DFT results

- SbAsO4 [P21/m], scheme: MBD-FI, parts: layers: HSE06+MBD-FI (on r2SCAN+D4's structures) HSE06+MBD-FI exfoliation energy 19.4 meV Å⁻²
- cesium magnesium phosphate [#62]: HSE06 mean atomic volume 17.5 Å³ per atom; vs measured: volume = 17.02 Å³/atom (293 K, diffraction)